Computed values

Hf$_{5}$Ga$_{3}$ (space group P6$_{3}$/mcm, hexagonal) by r²SCAN => V/N 19.4 Å³ per atom; vs experiment: volume = 19.48 Å³/atom (diffraction)